Calculated properties

Formula; Space group; Case; Functional; Volume per atom [Å^3/atom]; experiment
Ta2Si; I4/mcm; uniaxially strained by -0.8% along [100]; DFT (r2SCAN); 16.0; -
C22H15Br2O6P; P1; -; r²SCAN+D3(BJ); 11.2; -
Al6Cu2AgPt; P3m1; -; DFT-PBEsol; 15.6; -
KHSe; P21/m; -; DFT-PBEsol; 24.6; -
Pd2PtCu5; Cmmm; -; DFT (r2SCAN); 13.0; -
Zr3Se2Te4; P-3m1; (0001) in-plane biaxial strain of -0.75%; DFT (LDA); 26.5; -
Cr3Si-type Mo3Si; -; (001) in-plane biaxial strain of -3%; DFT (r2SCAN); 14.0; unstrained Mo3Si (Pm-3n): volume 14.64 Å³/atom (diffraction)
Co2FeGe; P4/mmm; -; DFT-PBEsol; 11.3; -
CuCa2F8; C2/m; (010) in-plane biaxial strain of +2%; DFT-PBEsol; 13.3; -
Fe2Y4Cd3; P2/m; -; DFT-PBEsol; 22.1; -
Ag2GeSSe2; Cmc21; (001) in-plane biaxial strain of -1.2%; PET-OMAD-S (machine-learned potential); 23.2; -
Pu3Si2; P4/mbm; -; N12; 21.9; -